Task: estimate the GGA-PBEsol result for anatase TiO2 (+1% (001) biaxial strain).
Answer: lowest optical phonon frequency at Γ (imaginary shown as negative) 121.6 1/cm, average ε_∞ 6.753, static refractive index n(0) averaged over directions 2.599 and n_e − n_o -0.103
When unstrained TiO2 (anatase, I41/amd) is measured, the electronic permittivity is 6.25 (at 600 nm), the refractive index is 2.554 (at 589 nm) and the size of the birefringence is 0.073 (at 589 nm).

Q: What does PET-OMat-S (machine-learned potential) give for tetragonal PdCo2MnNi4 in P-4m2, no. 115 (remark: without LO-TO splitting)?
A: The highest-frequency Γ mode without LO–TO splitting is 264 1/cm.

Q: What does GGA-PBEsol give for trigonal ordered Mo0.5W0.5Sb in P-3m1, no. 164 (remark: doubtful: it includes the strain energy of another functional's geometry)?
A: The ΔE_f is 0.46 eV/atom.

Q: What does LDA give for monoclinic ordered PbS0.25Se0.25Te0.5 in Pm, no. 6?
A: The electron effective mass is 0.14 m₀.

Task: estimate the LDA result for tetragonal ordered CuMnP0.5As0.5 in P4mm, no. 99.
Answer: electronic density of states near the Fermi level (within about 0.2 eV) 0.390 states/eV per atom and maximum atom-resolved spin moment 2.523 μB

Q: What does GGA-PBE give for a two-dimensional (2D) nanosheet of CdInAlO4 (remark: doubtful)?
A: The electron affinity is 4.56 eV.

Q: What does EAM (force field) give for tetragonal WTi2 in I4/mmm, no. 139 (+0.75% (001) biaxial strain)?
A: The strain energy per atom is 0.887 meV atom⁻¹ and the average in-plane normal stress (+ tensile, − compressive) is 1.149 GPa.

Task: estimate the GGA-PBEsol result for L12 HfRh3.
Answer: volume per atom 14.8 A^3/atom
Experiment gives it a volume of 14.96 Å³/atom (diffraction).

Q: What does PW91 give for orthorhombic AgAuS in Cmcm, no. 63 (remark: doubtful: it includes the strain energy of another functional's geometry)?
A: The ΔE_f is 0.05 eV/atom.

Task: estimate the GGA-PBEsol result for orthorhombic HfTiCSi in Pmn21, no. 31 (+2.4% (001) biaxial strain).
Answer: distance from Ti to its farthest first-shell neighbor 2.704 Å and lattice strain perpendicular to the (001) planes 0.072 %

Task: estimate the GGA-PBE result for cubic Si3Sb4 in Fd-3m, no. 227.
Answer: theoretical electronic band gap 0.00 eV

Q: What does GGA-PBE give for Mg2YNbO6 in Cc (remark: doubtful)?
A: The harmonic average of the effective mass of holes over crystal directions is 4.085 m₀.

Task: estimate the SCAN result for GaPb3 in P63/mmc (+3% biaxial strain in the (0001) plane, other dimensions held).
Answer: electronic density of states near the Fermi level (within about 0.2 eV) 0.559 states/eV per atom and average in-plane normal stress (+ tensile, − compressive) 2.694 GPa

Q: What does PET-OMat-S (machine-learned potential) give for rhombohedral MnCoC2O6 in R-3, no. 148 (remark: without LO-TO splitting)?
A: The highest-frequency Γ mode without LO–TO splitting is 1376 1/cm.

Task: estimate the r2SCAN+D3(BJ) result for cubic ordered NaBr0.25Cl0.75 in Pm-3m, no. 221 ((001)-plane biaxial strain: +4.5%, cell clamped out of plane).
Answer: theoretical lowest direct bandgap 5.452 eV

Q: What does r2SCAN+D3(BJ) give for ZnTe (-3% (110) biaxial strain)?
A: The strain energy per atom is 16.63 meV atom⁻¹ and the average in-plane normal stress (+ tensile, − compressive) is -3.218 GPa.

Q: What does LDA give for LiIn in Pm-3m?
A: The theoretical electronic band gap is 0.00 eV.

Q: What does optB86b-vdW give for orthorhombic ordered Ge1.5Si1.5N4 in Imm2, no. 44?
A: The theoretical lowest direct bandgap is 2.240 eV.

Task: estimate the GGA-PBEsol result for monoclinic ordered AlP0.25Sb0.5As0.25 in Pm, no. 6.
Answer: volume per atom 25.2 A^3/atom

Q: What does GGA-PBEsol give for monoclinic Fe3CoB4 in Pm, no. 6 (-2.4% axial strain in the [010] direction)?
A: The distance from B to its farthest first-shell neighbor is 1.783 Å and the mean ε_trans is 0.923 %.

Task: estimate the GGA-PBE result for orthorhombic ordered BaCo2P1.5As0.5 in Amm2, no. 38.
Answer: net magnetic moment μ 0.15 μB/atom

Task: estimate the GLLB-SC result for a two-dimensional (2D) nanosheet of ordered AlTe0.5Se0.5.
Answer: theoretical electronic band gap 2.81 eV

Q: What does r²SCAN give for orthorhombic Y2Fe2O5 in Pbam, no. 55?
A: The net magnetic moment μ is 0.00 μB/atom.

Q: What does GGA-PBEsol give for Nb2O5 in Pbam?
A: The ΔE_f is -2.69 eV/atom.
Experiment gives Nb2O5 (phase not stated) a formation enthalpy of -1940 kJ/mol, or -2.87 eV/atom (298 K).